Calculated properties

When CdCl2 (R-3m) is measured, the band gap is 6.4 eV (single crystal, near-normal-incidence reflectance).
Q: What does PBE0@PBE give for cadmium dichloride (CdCl2) [R-3m, no. 166]?
A: The theoretical minimum direct band gap is 5.681 eV.

Task: estimate the HSE06@PBE result for laurionite-type BrHOPb.
Answer: theoretical minimum direct band gap 4.095 eV

In experiments on InSe (P-6m2), the optical gap is 2.84 eV (film, 1 layer, 300 K, photoluminescence).
Q: What does HSE06@PBE give for a nanosheet of epsilon-indium(II) selenide (number of layers: 3)?
A: The theoretical minimum direct band gap is 1.370 eV.

Experiment gives bulk MgO (Fm-3m) a band gap of 7.8 eV.
Task: estimate the GGA-PBEsol result for the (10-10) surface of h-MgO [P63/mmc] (15.1 Å film).
Answer: theoretical minimum direct band gap 3.102 eV

Task: estimate the LDA result for GeSi7 [Cmm2] (remark: doubtful: the gap is so narrow that the bands may be crossed or inverted).
Answer: theoretical minimum direct band gap 0.335 eV

Experimentally, bulk BiKMg (P4/nmm) has a band gap of 0.02 eV (single crystal, 5.2 K, scanning tunnelling spectroscopy).
Q: What does HSE06@PBE give for the (100) facet of BiKMg [P4/nmm, no. 129] (film 12.2 angstroms in thickness)?
A: The theoretical minimum direct band gap is 0.896 eV.

Task: estimate the HSE06@PBE result for a nanosheet of Janus SSeSn [P3m1, no. 156] (number of layers: 3).
Answer: theoretical minimum direct band gap 1.683 eV

Q: What does HSEsol give for the (010) surface of InSc2BN4 [Cm] (8.6 Å film) (remark: doubtful: the cells may differ in a second way, such as a distortion that only some of them made, so their differences needn't come from the stated change)?
A: The theoretical minimum direct band gap is 2.497 eV.

Task: estimate the LDA result for InO3Sc [R-3, no. 148].
Answer: theoretical minimum direct band gap 3.113 eV

Q: What does HSEsol give for a sheet of As4P3I3 [Cm] (2 layers) (remark: doubtful: the step to a band edge, which was taken from another method's bands, may not hold here)?
A: The theoretical minimum direct band gap is 0.191 eV.

Q: What does GGA-PBE give for a (001)-cut slab of magnesium metasilicate (MgSiO3) (~7 Å thick)?
A: The theoretical minimum direct band gap is 3.242 eV.

Task: estimate the LAK result for the (11-20) facet of Hg2MgS3 [P3m1, no. 156] (film 8.2 angstroms in thickness).
Answer: theoretical minimum direct band gap 1.829 eV

Q: What does HSE06@PBE give for the (100) surface of ZrGeO4 [Cmmm] (9.8 Å film)?
A: The theoretical minimum direct band gap is 2.387 eV.

Task: estimate the PBE0@PBE result for the (11-20) facet of Be2CdHgS4 [P3m1, no. 156] (film 5.6 angstroms in thickness).
Answer: theoretical minimum direct band gap 3.760 eV

Measurements on bulk SnS2 (P-3m1) find a smallest direct gap of 2.88 eV (optical measurement).
Task: estimate the r²SCAN result for the (110) facet of stannic sulfide (SnS2) [I-42d, no. 122] (film 9.7 angstroms in thickness).
Answer: theoretical minimum direct band gap 1.978 eV

Measurements on bulk NaI (Fm-3m) find a band gap of 5.9 eV.
Q: What does HSE06 give for the (110) surface of NaI [Fm-3m] (9.1 Å film)?
A: The theoretical minimum direct band gap is 4.283 eV.